First-principles data

Compound, Space group, Case, observed, Theory, Result
chromium sulfide chloride (CrSCl), "F-43m, no. 216", -, -, HSE06, calculated least direct gap 2.91 eV
ScMoB3, Cmcm, -, -, "phonons alone in r2SCAN, at 300 K", mean free path of electrons at 300 K in r2SCAN 10.9 nm
L-antimony(III) oxyfluoride, -, -, -, optB86b-vdW, density 5.07 g/cm³
Mg2IrH2, "I4/mmm, no. 139", -, -, r2SCAN, volume 13 Å³ per atom
BaAg2CuTe3, "C2/m, no. 12", -, -, PBEsol, "lowest plasma frequency of any direction 0.70 eV; highest plasma frequency of any direction 4.08 eV; root-mean-square Fermi velocity 10.67 10⁵ m/s; resistivity times mean free path 51.0 10⁻¹⁶ Ω m²; resistivity times mean free path, along the best axis 34.7 10⁻¹⁶ Ω m²; resistivity times mean free path, along the worst axis 443.7 10⁻¹⁶ Ω m²"
LuPtSi, P-6m2, -, -, PBEsol, formation energy -1.2 eV per atom
ZnIn2SeS3, "P21/m, no. 11", -, -, r2SCAN, formation energy -0.8 eV per atom
Sb2O2(SO4), "C2, no. 5", orbitals: O S Sb, -, r2SCAN+D4, exfoliation energy 15.2 meV/Å²; share of O s at the top of a free layer's filled states 1 %; share of O p at the top of a free layer's filled states 52 %; share of S s at the top of a free layer's filled states 0.0 %; share of S p at the top of a free layer's filled states 0.0 %; share of Sb s at the top of a free layer's filled states 18 %
NaLiSO4, I-4, -, "NaLiSO4 (P31c): volume = 11.83 Å³/atom (296 K, diffraction)", r2SCAN, volume 13 Å³ per atom
Ba2BiNbO6, "R-3, no. 148", -, -, r2SCAN+rVV10, density 7.15 g/cm³; energy above competing phases 18 meV/atom; cohesive energy 5.85 eV/atom
monoclinic HfO2, P21/c, temperature: 300, -, PET-OMAD, "lattice thermal conductivity in its best direction at 300 K by the Boltzmann equation in a learned potential 12.37 W/(m K); lattice thermal conductivity in its worst direction at 300 K by the Boltzmann equation in a learned potential 9.27 W/(m K); ratio of the best direction's lattice thermal conductivity to the worst's at 300 K by the Boltzmann equation in a learned potential 1.33; mean lattice thermal conductivity with one isotope of each element at 300 K by the Boltzmann equation in a learned potential 11.22 W/(m K); mean width of the phonons, as a share of their frequency, at 300 K by the Boltzmann equation in a learned potential 1.5 %; free path beyond which half of the heat is carried at 300 K by the Boltzmann equation in a learned potential 27.5 nm"
Pd5InSe, "P4/mmm, no. 123", -, -, r2SCAN, net magnetic moment 0.0 μB per atom
Ca3La2Ge3O12, Ia-3d, -, -, r2SCAN, density 4.76 g/cm³; energy above competing phases 79 meV/atom; cohesive energy 5.79 eV/atom
diboron trisulfide (B2S3), "P63/mcm, no. 193", -, -, r2SCAN, net magnetic moment 0.0 μB per atom
GeAs2Te2, "P21/m, no. 11", -, -, r2SCAN, density 5.68 g/cm³; cohesive energy 2.80 eV/atom; states at Fermi level 0.114 per eV per atom
NaAgY2S4, P2/m, -, -, HSE06, calculated band gap 2.9 eV
Na16PdO7, "Fm-3m, no. 225", "gap: G0W0, wavelength: 589, thickness: 500", -, "r2SCAN with independent particles and G0W0's gap, at 589 nm", "refractive index at 589 nm, if that lies below the direct gap 2.11; birefringence at 589 nm, if that lies below the direct gap 0.000"
baddeleyite (zirconium oxide), -, -, ZrO2 (phase not stated): electronic permittivity = 4.8 (refractive index squared), r2SCAN, electronic permittivity by r2SCAN 4.88
Th2(CN2)N2, "P-3m1, no. 164", temperature: 300, -, r2SCAN, share of the heat-carrying phonons' scattering that is by four-phonon collisions at 300 K by the Boltzmann equation in r2SCAN 15 %; free path beyond which half of the heat is carried at 300 K by the Boltzmann equation in r2SCAN 34.7 nm
Y3PdC, "Cmcm, no. 63", compare: mixture, -, RPBE against the same mixture, energy in RPBE above the mixture of its competing phases 64 meV per atom
copper chromium diselenide (CuCrSe2), "R3m, no. 160", -, -, HSE06, formation energy -0.7 eV per atom
CsCu3Se2, P-3m1, -, -, HSE06, formation energy -0.6 eV per atom
PtZrSe4, "R-3m, no. 166", -, -, r2SCAN+rVV10, volume 24 Å³ per atom
PbHg2I6, P1, -, -, optB86b-vdW, density 6.15 g/cm³